Computed values

[GW (G0W0@PBE)] CuInCl4 (copper indium chloride) [Cmmm, #65], at 6 GPa: calculated band-gap energy = 1.15 eV
[PBEsol] Sc2InGaO6 [R3], -1.5% biaxial strain in the (0001) plane: E_strained − E_unstrained = 6.318 meV/atom, average in-plane stress (tensile positive) = -5.750 GPa
[PBEsol] CsLuTi2O6 (cesium lutetium titanium oxide) [Amm2, #38], at 1.5 GPa: average electron effective mass = 1.78 m_0
[PBEsol] intermetallic Sn3Bi2 [Pn-3m, #224], at 0.5 GPa (remark: doubtful: the k-mesh, or the interpolation on it, may be too coarse): density of states within about 0.2 eV of the Fermi energy = 0.302 states/eV per atom
[PBE] intermetallic Li2Pd3Ni3 [Pbam, #55]: net spin moment = 0.26 μ_B/atom
[PW91] rock-salt LaS [Fm-3m]: volume per atom = 25.7 A^3/atom; vs expt.: volume 24.24 Å³/atom (diffraction)
[PBEsol] ScP2 (scandium phosphide) [P6/mmm, #191]: basal-plane ρλ = 6.342 10⁻¹⁶ Ω m², ρ0 × λ (∥ c) = 13.30 10⁻¹⁶ Ω m²
[PBEsol] Al2In2N3P [Pmm2, #25], biaxially strained by +2.25% in the (001) plane, cell otherwise fixed: density of states within about 0.2 eV of the Fermi energy = 0.082 states/eV per atom, E_strained − E_unstrained = 12.75 meV/atom, average in-plane stress (tensile positive) = 6.000 GPa
[LDA] CdZnNb2Se7 [C2]: hole conductivity effective mass (directional harmonic mean) = 0.348 m_0
[PBEsol] ordered In0.5Sc0.5N [R3m, #160]: relative energy vs. P-4m2 ordering = -3.593 meV/atom
[SevenNet-l3i5 (machine-learned potential)] Co3GeIrSi3 [R3, #146], at 4.5 GPa: volume per atom = 11.7 A^3/atom
[r2SCAN] ordered W0.6Mo0.4 [C2/m, #12], (001) plane strained biaxially by -1.6%: unit-cell parameter a = 9.850 angstrom, cell parameter along the b axis = 3.114 angstrom, unit cell dimension c = 7.056 angstrom, D_calc = 15.88 g/cc, ⟨dNN⟩ = 2.704 angstrom, d_min(W–first shell) = 2.703 angstrom
[PBE] YTi4Cu3O12 (yttrium titanium copper oxide) [Im-3, #204]: net spin moment = 0.10 μ_B/atom
[r2SCAN] intermetallic NiPd2Zn [P4/mmm, #123]: volume per atom = 13.4 A^3/atom
[rSCAN] hcp Ni [P63/mmc] (remark: doubtful): ⟨vF⟩ = 2.390 10⁵ m/s
[PBE] NaLaTi2O6 (sodium lanthanum titanium oxide) [P4/mmm, #123] (remark: doubtful): hole conductivity effective mass (directional harmonic mean) = 1.276 m_0
[r2SCAN] TaNbO5 [P2/m]: calculated band-gap energy = 3.12 eV
[optB88-vdW] ordered WS1.25Se0.75 [Pm, #6], Pm ordering, 54% unlike pairs (remark: doubtful: it includes the strain energy of another functional's geometry): configurational energy relative to the ordered Pm structure containing 25% unlike pairs = -4.210 meV/atom
[PBEsol] AsLuSb [C2, #5], +3% uniaxial strain parallel to [010]: d_max from As to its first coordination shell = 3.230 angstrom, strain averaged over the two transverse directions = -0.839 %
[PBEsol] CNb3P2 [P-3m1, #164]: formation energy = -0.69 eV atom⁻¹
[PBE] MnPtGe (manganese platinum germanide) [P-62m, #189]: formation energy = -0.29 eV atom⁻¹
[TASK] Be2Cd2Se3Te [P3m1]: average electron effective mass = 0.22 m_0
[r2SCAN] AuCu3-type In3Y [Pm-3m, #221]: formation energy = -0.54 eV atom⁻¹
[PBEsol+D3(BJ)] CsGeI3 [R3m] (remark: doubtful: this method may have relaxed the cell to another structure than the given one): polycrystalline shear modulus in the Voigt-Reuss-Hill approximation = 15.33 GPa, Young's modulus (Voigt–Reuss–Hill average) = 38.20 GPa, single-crystal elastic constant C11 = 44.28 GPa, single-crystal elastic constant C12 = 12.92 GPa, single-crystal elastic constant C13 = 17.91 GPa, single-crystal elastic constant C33 = 39.25 GPa
[PBEsol] BaNiS2 (barium nickel sulfide) [P4/nmm, #129], +2% uniaxial strain parallel to [110]: calculated band-gap energy = 0.00 eV
[PBE] AuAg9In2 [Cmmm], -1.2% biaxial strain in the (001) plane (remark: doubtful): E_strained − E_unstrained = 1.598 meV/atom
[r2SCAN] TaNbWC3 (tantalum niobium tungsten carbide) [P3m1, #156], -2.25% uniaxial deformation along [0001], cell otherwise fixed: density of states within about 0.2 eV of the Fermi energy = 0.367 states/eV per atom, E_strained − E_unstrained = 10.01 meV/atom, tension-positive uniaxial stress = -13.37 GPa
[r2SCAN] TaSi2 (tantalum silicide) [Fddd, #70]: volume per atom = 14.6 A^3/atom; vs expt.: TaSi2 (P6422): volume 14.47 Å³/atom (diffraction)
[r2SCAN+D3(BJ)-ATM] Ba2AlSbO6 [P4/mmm] (remark: without LO-TO splitting): maximum zone-center phonon frequency (no LO-TO splitting) = 686 cm⁻¹
[PBEsol] ordered Hf0.25Zr0.75O2 [Cmmm, #65]: average electron effective mass = 0.78 m_0
[r2SCAN] ZrTiV4Si12 (zirconium titanium vanadium silicide) [P2, #3], shear strain of +2.25% between the [100] and [010] directions: density of states within about 0.4 eV of the Fermi energy = 0.336 states/eV per atom, E_strained − E_unstrained = 2.638 meV/atom, shearing stress = 2.815 GPa
[PBE+U] Ba4Ni6WO16 (barium nickel tungsten oxide) [I-4m2, #119]: formation energy = -1.79 eV atom⁻¹